- Mg$_{2}$NiS$_{4}$ (Imma): SCAN calculated bandgap energy 0.00 eV
- Nb3Ru5Ni4 (Pmmm), -1% biaxial strain in the (100) plane: WC calculated bandgap energy 0.00 eV
- SrBiFeTiO$_{6}$ (R3): PBEsol+DMFT (remark: not the ground state) calculated bandgap energy 2.72 eV
- ilmenite-type MgGeO3 (R-3), -1.5% uniaxial strain along [1-100], other dimensions held: DD-RSH-CAM calculated bandgap energy 8.01 eV; vs measured: unstrained MgGeO3 (Pbca): optical gap = 5.68 eV (polycrystal, 295 K, diffuse reflectance)
- Cd$_{2}$Hg$_{4}$Se$_{3}$S$_{3}$ (P1), (010) plane strained biaxially by +1%: HSE06 calculated bandgap energy 0.59 eV
- C$_{12}$H$_{12}$Br$_{4}$CuN$_{2}$ (P$\bar{1}$): r2SCAN+D3(BJ) (remark: doubtful: a missing or small moment may come from starting with too little spin, or none) calculated bandgap energy 0.00 eV
- güggenite (MgCu$_{2}$O$_{3}$), +3% [100]/[001] shear strain: PBEsol calculated bandgap energy 0.00 eV; vs measured: unstrained MgCu2O3 (Pmmn): band gap = 1.0 eV
- V2W3Sn (Cmmm): LDA calculated bandgap energy 0.00 eV
- CdHg$_{3}$Se$_{2}$Te$_{2}$ (Cmm2), using the MgHg$_{3}$Se$_{2}$Te$_{2}$ cell parameters: HSE06 calculated bandgap energy 0.20 eV
- LiLuPtGe (F$\bar{4}$3m), using the LiLuNiGe cell parameters: PBEsol calculated bandgap energy 1.17 eV
- C$_{18}$H$_{12}$N$_{4}$ (P$\bar{1}$): vdW-DF2 calculated bandgap energy 1.62 eV
- Y$_{4}$Hf$_{2}$As$_{5}$P (Cm), [010] axis strained by +2.4%, remaining dimensions unchanged: BEEF-vdW calculated bandgap energy 0.00 eV
- La$_{2}$Lu$_{2}$Ge$_{2}$O (I4/mmm): PBEsol calculated bandgap energy 0.00 eV
- Mn2SSe2 (R-3m): HSE06 calculated bandgap energy 0.00 eV
- BaSrCa$_{2}$P$_{2}$O (I4mm): PBEsol+D3 calculated bandgap energy 0.68 eV
- HgGaBr$_{4}$ (P$\bar{1}$), (001) plane strained biaxially by +4.5%: GW (G0W0 from PBE) calculated bandgap energy 4.26 eV
- NaZnF$_{3}$ (sodium zinc fluoride) (R3c): LDA calculated bandgap energy 4.12 eV
- TaSn$_{3}$S$_{8}$ (P$\bar{3}$m1): r2SCAN+D3(BJ) calculated bandgap energy 0.00 eV
- Ni$_{9}$ZnAs$_{2}$ (P4/mmm): HSE06 calculated bandgap energy 0.00 eV
- Ni3Au (I4/mmm), on the lattice of Ni3Cu: HSE06 calculated bandgap energy 0.00 eV
- Pt$_{3}$TeS$_{3}$Se$_{2}$ (P3m1), (0001) plane strained biaxially by -3%: OFR2 calculated bandgap energy 0.00 eV
- NbMo15 (Pm-3m): HSE06 calculated bandgap energy 0.00 eV
- BiSb3S2Se2Te2 (Cm): B3LYP calculated bandgap energy 0.47 eV
- BiBr$_{3}$ (bismuth bromide) (P2$_{1}$/c), under uniaxial strain of +1% in the [010] direction: PBE0@PBE calculated bandgap energy 4.11 eV
- C$_{20}$H$_{16}$Br$_{2}$ (P$\bar{1}$), 1.5 GPa: rev-vdW-DF2 calculated bandgap energy 3.10 eV
- Ga2PAs (P3m1): PBEsol+D3 calculated bandgap energy 0.80 eV; vs measured: GaP0.5As0.5 (alloy, F-43m): band gap = 2.05 eV
- C$_{18}$H$_{4}$Cl$_{4}$N$_{4}$S$_{4}$ (P$\bar{1}$): DD-RSH-CAM calculated bandgap energy 2.70 eV
- CB$_{4}$Cl$_{6}$O (R3m): rev-vdW-DF2 calculated bandgap energy 3.95 eV
- AlB$_{2}$ (aluminum diboride) (P6/mmm), under uniaxial strain of +1% in the [1$\bar{1}$00] direction: PBEsol calculated bandgap energy 0.00 eV
- PbMn$_{2}$F$_{6}$ (P$\bar{3}$1m), in the ferromagnetic phase: PBEsol calculated bandgap energy 1.92 eV
- Ba4Hf3O10 (I4/mmm), -3% uniaxial strain along [001]: r2SCAN calculated bandgap energy 4.06 eV
- HfSn$_{2}$S$_{6}$, sheet: PBEsol calculated bandgap energy 0.95 eV